Computed values

3R-WS2 (R3m), sheet, 2 layers | HSE06@PBE (remark: doubtful) | VBM depth below vacuum: 5.40 eV [observed: WS2 (R3m): ionisation energy = 5.74 eV (film, 1 layer)]
valentinite (Sb$_2$O$_3$), (001)-oriented surface, 8.1 Å thin film | PBEsol+D3(BJ) | VBM depth below vacuum: 5.60 eV
2H-SnS2 (P-3m1), sheet, 3 layers | DFT-HSE06 | VBM depth below vacuum: 7.25 eV [observed: SnS2 (P-3m1): ionisation energy = 6.44 eV (single crystal, 300 K, slight surface contamination, possible band bending, XPS)]
(010) ordered In$_{0.25}$Al$_{0.75}$N surface (No. 8), 8.0 Å thin film | HSE03 | VBM depth below vacuum: 6.02 eV
alpha-CsSO2F (Pnma), (010) surface, 12.6 Å film | DFT-HSE06 | VBM depth below vacuum: 7.49 eV
(010) Sr$_2$CN$_2$Cl$_2$ surface (No. 12), 10.6 Å thin film | revPBE+D3(BJ) | VBM depth below vacuum: 4.56 eV
(0001) alpha-quartz GeO$_2$ surface (No. 154), 7.6 Å thin film | AM05 | VBM depth below vacuum: 8.10 eV
wurtzite AlN (P63mc), (11-20) surface, 4.7 Å film | vdW-DF-C09 | VBM depth below vacuum: 5.48 eV [observed: AlN (P63mc): ionisation energy = 9.5 eV (air-exposed epitaxial film, unchanged after sputter and anneal, synchrotron ARUPS)]
(11$\bar{2}$0) AlGa$_2$PAs$_2$ surface (No. 156), 10.0 Å thin film | DFT-PBE | VBM depth below vacuum: 5.18 eV
SnPbS$_2$ (No. 11), two-dimensional structure, 3-layer | DFT (LDA) (remark: doubtful) | VBM depth below vacuum: 5.00 eV
(010) TiO$_2$ surface (No. 62), 7.5 Å thin film | PBE+U | VBM depth below vacuum: 7.49 eV [observed: TiO2 (anatase, I41/amd): ionisation energy = 7.3 eV (valence band maximum relative to vacuum)]
monoclinic ZrO2 (P21/c), (001) surface, 5.2 Å film | DFT (LDA) | VBM depth below vacuum: 7.49 eV